LaTa2Fe3(110) slab in P4/mmm, 8.6 Å thick; AM05 (remark: doubtful); work function φ: 3.02 eV
MnPt3O6 in Cmmm, neutral O monovacancy (V_{O}) (3-fold site), simulation box of 30 atoms; DFT (LDA) (remark: not the ground state; doubtful: the moment doesn't fit the electron count, so bands are partly filled on this k-mesh); total spin magnetic moment of the cell: 13.42 μB; highest spin moment of any atom: 4.354 μB
Mg3IrCu2 in P-3m1, Fe atom occupying a Cu lattice site (Fe_{Cu}) (site 3 of 3), on 1 of 12 sublattice sites; SevenNet-l3i5 (machine-learned potential); ΔE_sub: 0.89 eV
La3PSe2 in Immm; DFT-PBEsol; density of states N(E) averaged over approximately EF ± 0.2 eV: 0.453 states/eV per atom; arithmetic mean of the Voigt and Reuss shear moduli: 41.10 GPa; Hill Young's modulus EH: 104.8 GPa; Poisson's ratio (Voigt–Reuss–Hill average): 0.276; aggregate compressional wave velocity VP: 4.629 km/s; vt (polycrystal): 2.576 km/s
ScHfRhCo(110) slab in F-43m, 6.7 Å thick; hybrid DFT (HSE06); net magnetic moment μ: 0.14 μB per atom
LaY5As6 in C2/m, neutral La-on-Y antisite (La_{Y}) (site 3 of 3), 36-atom simulation cell, with respect to the elemental phases; PET-OMat-S (machine-learned potential); E_f: 0.15 eV
SrBeSbH(11-20) slab in P3m1, 12.6 Å thick; MS-PBEl; CBM depth below vacuum: 2.81 eV
ordered PdIn0.5Al0.5(110) slab in P4/mmm, 13.0 Å thick; DFT-PBEsol; work function φ: 4.68 eV
ZrS3 in P2_1/m, Fe atom occupying a S lattice site (Fe_{S}) (site 1 of 3), 2.78% Fe doping; r2SCAN+rVV10; total spin magnetic moment of the cell: 2 μB; highest spin moment of any atom: 2.583 μB
Rb4SeTe in R-3m; DFT-PBEsol; arithmetic mean of the Voigt and Reuss shear moduli: 6.13 GPa; Hill Young's modulus EH: 16.05 GPa; single-crystal elastic constant C11: 21.54 GPa; single-crystal elastic constant C12: 9.93 GPa; single-crystal elastic constant C13: 10.26 GPa
Pb8Se3Te5 in P-4m2, neutral Se vacancy (site 1 of 2), 32-atom cell; DFT (r2SCAN); calculated E_gap (HOMO-LUMO): 0.000 eV
α-BeO; DD-PBE0; calculated largest energy gap near the Fermi level: 11.03 eV; calculated E_gap (HOMO-LUMO): 11.03 eV [experiment: band gap = 10.6 eV (wurtzite)]